Computed values

compound  symmetry  case  functional  remark  result  expt.
wolframite-type NiMoO4  -  point defect Au_Ni, site fraction 1/4  HISS  not the ground state; doubtful  calculated widest gap near the Fermi level 1.522 eV  undoped NiMoO4 (P2/c): band gap = 1.7 eV (polycrystal, 295 K, optical reflectance edge)
Ta2RuAl3  P6_3/mmc  -  OFR2  -  density of states within about 0.4 eV of the Fermi level 0.641 states/eV per atom  -
WTi3C4  I4/mmm  -  r²SCAN  -  lattice constant a 4.322 Å; lattice constant c 8.655 Å  -
ordered Cd0.5Hg0.5S  P3m1  -  HSE06  -  calculated smallest direct gap 1.144 eV  -
BaIrNiAs2  I-4m2  point defect Ni_i[0], 25-atom simulation cell  r²SCAN  -  density of states within about 0.4 eV of the Fermi level 0.529 states/eV per atom  -
Y2ScAg (110) surface  P4/mmm  4.9-Å-thick slab  HISS  -  work function 2.70 eV  -
Mg3Y3CuSi2  P-62m  neutral Cu-on-Y antisite, 27-atom cell, from the pure elements  PBEsol  -  formation energy 2.84 eV  -
Ag2Zn8Ga (100) surface  C2/m  13.4-Å-thick slab  N12  -  density of states within about 0.2 eV of the Fermi level 0.308 states/eV per atom  -
TiPtAl  P6_3/mmc  point defect Cd_Al, site fraction 1/12  r²SCAN  -  density of states within about 0.4 eV of the Fermi level 0.660 states/eV per atom  -
RuPtZnAl  F-43m  (110) surface, 8.5 Å film  rev-vdW-DF2  doubtful: it includes the strain energy of another functional's geometry  surface energy 2.12 J/m²  -
Na3Bi (10-11) surface  P-3c1  10.3-Å-thick slab  HSE12s+SOC  doubtful: the gap is so narrow that the bands may be crossed or inverted  calculated band gap 0.11 eV  Na3Bi (P63/mmc): band gap = 0.36 eV (film, 1 layer, 5 K, scanning tunnelling spectroscopy)
ordered In0.25Ga0.75As  Pm  point defect In_i[0], 32-atom supercell, referenced to the pure elements  r²SCAN  doubtful: a label or description may not fit the structure that was computed  formation energy 2.88 eV  -
SnSi2N4  Cc  point defect Li_i[0], 28-atom simulation cell  r²SCAN  -  largest shift of a host atom 1.103 Å  -
YZrN2 (11-20) surface  R-3m  13.2-Å-thick slab  r²SCAN+SOC  doubtful: it includes the strain energy of another functional's geometry  surface energy 2.59 J/m²  -
Zr3GeN  Cmcm  point defect C_N, site fraction 1/6  HISS  -  density of states within about 0.4 eV of the Fermi level 0.345 states/eV per atom  -
Sc4InBiN2  P-6m2  -  PET-MAD-S 1.6 (machine-learned potential)  -  volume 17.3 Å³ per atom  -
Zr5Ge2Sb  Fmmm  point defect Zr_Ge[0], 32-atom supercell, referenced to the pure elements  r²SCAN  -  formation energy 3.34 eV  -
Rb3CrH6  Fm-3m  point defect Cs_Rb (12-fold site), site fraction 1/12  HSE06  -  calculated widest gap near the Fermi level 4.483 eV; calculated gap between filled and empty levels 4.483 eV; net spin moment of the cell 12 μB; largest spin moment on one atom 2.416 μB  -
La2RhSn4  Amm2  -  HSE06  -  calculated band gap 0.00 eV  -
TlCdBr3 (010) surface  Pnma  4.1-Å-thick slab  r²SCAN  -  surface energy 0.12 J/m²  -
Rb2KOCl  Cmcm  (110) surface, 3.9 Å film  HSE12s  -  electron affinity 0.95 eV  -
MgYAu2  P6_3/mmc  -  r²SCAN  -  density of states within about 0.2 eV of the Fermi level 0.615 states/eV per atom  -
ordered AgAl0.25Ga0.75Se2  P1  -  r²SCAN+SOC  -  calculated band gap 1.12 eV  -
Ca4IrO6  R-3c  point defect Sn_Ir, site fraction 1/4  r²SCAN+rVV10  -  substitution energy -2.45 eV  -
enargite-type Cu3PSe4  -  point defect Ag_Cu (site 1 of 2), site fraction 1/12  r²SCAN  -  lattice constant a 7.761 Å; lattice constant b 6.670 Å; lattice constant c 6.409 Å; mean distance from the doped site to its 4 nearest neighbours 2.620 Å; change in volume per atom 1.674 %  -
CaNiN  P4_2/mmc  -  AM05  -  density of states within about 0.4 eV of the Fermi level 0.481 states/eV per atom  -
Cu8Sb (100) surface  I4/mmm  7.8-Å-thick slab  PBEsol  -  surface energy 1.50 J/m²  -
CuP2 (001) surface  P2_1/c  3.4-Å-thick slab  HSE06+D3(BJ)  -  calculated band gap 0.00 eV  bulk CuP2 (P21/c): band gap = 1.51 eV (optical absorption edge at room temperature)
MgP2  Pna2_1  point defect Te_P (site 2 of 2), site fraction 1/16  r²SCAN  -  calculated widest gap near the Fermi level 0.733 eV; calculated gap between filled and empty levels 0.000 eV  -
Hf2O  Pnnm  -  TM  -  density of states within about 0.2 eV of the Fermi level 0.291 states/eV per atom  -
CaIr2Al9  P6/mmm  Cu substituting for Ir, 16.7% Cu  LDA  -  density of states within about 0.4 eV of the Fermi level 0.265 states/eV per atom  -
Sr4BiSbO  Cmcm  -  HSE06  -  calculated band gap 1.49 eV  -